Crystal & Symmetry & System & Method & Remark & Result & experiment \\
\hline
rhombohedral VAlO₃ & R32 & - & GGA-PBEsol & doubtful: the average over energy may be far from the value at the Fermi level itself, and can even change the other way & N(E) within ~0.2 eV of EF 0.496 states/eV per atom & - \\
monoclinic In₂PAs & Cm & -0.8% biaxial strain parallel to (001) & CHGNet 0.3.0 (machine-learned potential) & - & cell volume per atom 28 Å^3/atom & - \\
trigonal AlBN₂ & P3m1 & (0001) plane strained biaxially by -4.5%, remaining dimensions unchanged & GW (G₀W₀@PBEsol) & - & calculated band gap 5.0 eV & - \\
hexagonal Ag₃Sn & P6̄m2 & - & GGA-PBEsol & doubtful & N(E) within ~0.2 eV of EF 0.300 states/eV per atom; mean Fermi speed 10.97 10⁵ m/s & - \\
trigonal Hf₂GeSn & P3m1 & - & GGA-PBE & - & N(E) within ~0.2 eV of EF 1.110 states/eV per atom & - \\
orthorhombic SnPbGe₂ & Pmm2 & -1.6% biaxial strain parallel to (100) & GGA-PBEsol & - & cell volume per atom 30 Å^3/atom & - \\
monoclinic SnSi₃C₂Ge₂ & Pm & - & GGA-PBE & doubtful: it includes the strain energy of another functional's geometry & ΔHf 0.3 eV/atom & - \\
triclinic silica & P1 & -1% biaxial strain parallel to (001) & GGA-PBEsol & - & calculated band gap 5.8 eV & unstrained SiO2 (quartz, P3121): band gap 9.0 eV (approximate) \\
orthorhombic TaNbMo₂ & Pmmm & shear strain of +3% between the [010] and [001] directions & DFT-LDA & - & N(E) within ~0.2 eV of EF 0.615 states/eV per atom; mean Fermi speed 7.177 10⁵ m/s; energy difference ΔE with respect to the unstrained lattice 5.066 meV/atom; τ_shear 3.551 GPa & - \\
trigonal WMoSSe₃ & P3m1 & +1% uniaxial strain parallel to [112̄0] & B3LYP & - & calculated band gap 1.6 eV & - \\
MgTiO3 & Imma & - & DFT-LDA & - & ΔHf -3.1 eV/atom & MgTiO3 (R-3): formation enthalpy -1570 kJ/mol (298 K, Kubaschewski's thermochemical tables) \\
cubic sodium sulfide & Fm3̄m & - & HSE & - & calculated minimum direct band gap 3.681 eV & - \\
rhombohedral PbSiCTe & R3m & - & DFT-LDA & - & lowest optical-branch frequency at the BZ center (negative for an imaginary mode) 53.69 cm^-1 & - \\
Ruddlesden-Popper Ba2SnO4 & I4/mmm & -1.5% biaxial strain in the (110) plane & GGA-PBEsol & - & lowest optical-branch frequency at the BZ center (negative for an imaginary mode) 84.74 cm^-1; ε∞ (isotropic average) 4.370; isotropically averaged refractive index n(λ → ∞) 2.091 & - \\
NaPO3 & R-3c & -1.5% biaxial strain in the (0001) plane & r²SCAN & - & ε⊥ (normal to the (0001) plane) 1.251 % & - \\
monoclinic SnGe₃TeSe₃ & Pm & (001) plane strained biaxially by +2.4%, remaining dimensions unchanged & optB86b-vdW & - & electron band mass 0.27 m_0 & - \\